WPF (#187) by PBE+D3(BJ) => atomic volume 14.7 Å3/atom
BiRuCl (#156) by rev-vdW-DF2 => largest single-site spin moment (m_max) 1.668 μ_B
YLu (#166) by SevenNet-l3i5 (machine-learned potential) => incompressibility 42 GPa
shandite-type Sn2Co3S2, biaxially strained by -1% in the (11-20) plane by DFT-PBEsol => density of states within about 0.2 eV of the Fermi energy 0.478 states/eV per atom, spin polarization P close to the Fermi level 36.72 %, largest single-site spin moment (m_max) 0.334 μ_B, ΔE vs. the undeformed cell 2.365 meV/atom, mean in-plane stress (negative in compression) -2.386 GPa; vs expt.: unstrained Sn2Co3S2 (rhombohedral shandite, R-3m): ordered moment = 0.3 μB (for Co, earlier transport measurements as cited)
ordered InAs0.5Sb0.5 (#115) by DFT-PBE => incompressibility 43 GPa
calcium dichloride (#225) by DFT-PBE => total (electronic + ionic) dielectric constant 11.0; vs expt.: CaCl2 (deformed rutile, Pnnm): static permittivity = 10.5
TiHfSrPbO6 (#25) by SevenNet-l3i5 (machine-learned potential) => formation energy from the elements -2.84 eV per atom
ordered Mg0.5Hg0.5Te5 (#12) by PBE+D3(BJ) => avg. 1NN shell distance (Te site) 2.903 Å
moly disulfide, sheet, in the MoSe2 lattice by DFT-PBEsol => E_vac − E_CBM 4.82 eV
Cu2CdO3 (#119) by DFT-PBE => formation energy from the elements -0.59 eV per atom
α-NiS (P63/mmc), +2.4% biaxial strain in the (11-20) plane by PET-OMat-S (machine-learned potential) => atomic volume 13.6 Å3/atom; vs expt.: unstrained NiS (P63/mmc): volume = 13.60 Å³/atom (diffraction)
AlCuAg2 (#119) by AM05 => density of states within about 0.2 eV of the Fermi energy 0.308 states/eV per atom, Fermi velocity averaged over the Fermi surface 10.15 10⁵ m/s
YTaO4 (I-4m2), +0.8% biaxial strain in the (001) plane by DFT-PBEsol => calculated direct band gap 2.958 eV; vs expt.: unstrained YTaO4 (C2/c): optical gap = 5.0 eV (single crystal, absorption edge from Tauc plots of polarized transmittance)
ordered AlP0.25As0.75 (#25) by PBEsol+D3(BJ) => atomic volume 21.7 Å3/atom
K2CoI4 (P21/m), -0.8% biaxial strain in the (001) plane by DFT-PBEsol (remark: doubtful) => directional harmonic mean hole mass ⟨1/mh*⟩⁻¹ 2.661 m_e
PdCo2Fe (#47) by PET-OMat-S (machine-learned potential) (remark: without LO-TO splitting) => ω_max(Γ) 232 cm-1
W3MoS8 (P-6m2), at 6 GPa by GFN1-xTB (tight binding) => calculated direct band gap 1.479 eV; vs expt.: Mo0.25W0.75S2 (alloy, P63/mmc): band gap = 2.27 eV (1 layer, 300 K, scanning tunnelling spectroscopy)
MoZrO4 (#4), under uniaxial strain of +1.5% in the [001] direction by DFT-PBEsol => calculated band gap 0.00 eV
β-trigermanium tetranitride (#176), biaxially strained by -0.5% in the (0001) plane by PET-OMAD-S (machine-learned potential) => atomic volume 12.3 Å3/atom
Sn3Ge2Si (#8) by vdW-DF-cx => density of states within about 0.2 eV of the Fermi energy 0.072 states/eV per atom
AuAlS2 (P-3m1) by LAK => atomic volume 18.5 Å3/atom
AlSc4Y2N7 (#160) by DFT-PBEsol (remark: doubtful: it includes the strain energy of another functional's geometry) => formation energy from the elements -2.07 eV per atom
MoWS3Te (#156), biaxially strained by +1.6% in the (0001) plane by PBE+D3(BJ) => out-of-plane strain ε⊥ for the (0001) orientation -0.566 %
thallium monobromide (#221), in the TlCl lattice by DFT (LDA) => calculated band gap 0.77 eV; vs expt.: unstrained TlBr (CsCl type, Pm-3m): band gap = 2.68 eV (indirect)
In4Mo (#71) by RPBE (remark: doubtful: it includes the strain energy of another functional's geometry) => formation energy from the elements 0.52 eV per atom
HfMgSi2O7 (#5) by r2SCAN+D3(BJ)-ATM => calculated direct band gap 5.546 eV
Sn2GeGa5 (#156) by DFT (LDA) (remark: doubtful: it includes the strain energy of another functional's geometry) => formation energy from the elements 0.13 eV per atom
YSc2InN4 (I-4m2), -2% uniaxial strain along [110] by DFT-PBE => calculated band gap 0.68 eV
Ta5ZrC6 (#10), (001) plane strained biaxially by -3%, remaining dimensions unchanged by DFT-PBEsol => mean nearest-neighbour distance 2.181 Å, shortest Ta–neighbor distance in the first coordination shell 2.167 Å, distance from tantalum to the furthest atom in its first coordination sphere 2.200 Å
ordered Ge0.25Si0.75 (#44), biaxially strained by +1.5% in the (010) plane by DFT-PBE (remark: without LO-TO splitting) => ω_max(Γ) 481 cm-1; vs expt.: Ge0.25Si0.75 (diamond-type random alloy, Fd-3m): highest zone-centre phonon = 502 cm⁻¹ (film, 300 K, Raman scattering)
AlIn2GaO6 (R3) by vdW-DF-cx => electron effective mass 0.21 m_e
PbVCO (P3m1), +1.5% shear strain between [1-100] and [0001] by DFT-PBEsol => mean nearest-neighbour distance 1.934 Å, shortest O–neighbor distance in the first coordination shell 1.642 Å, distance from oxygen to the furthest atom in its first coordination sphere 1.642 Å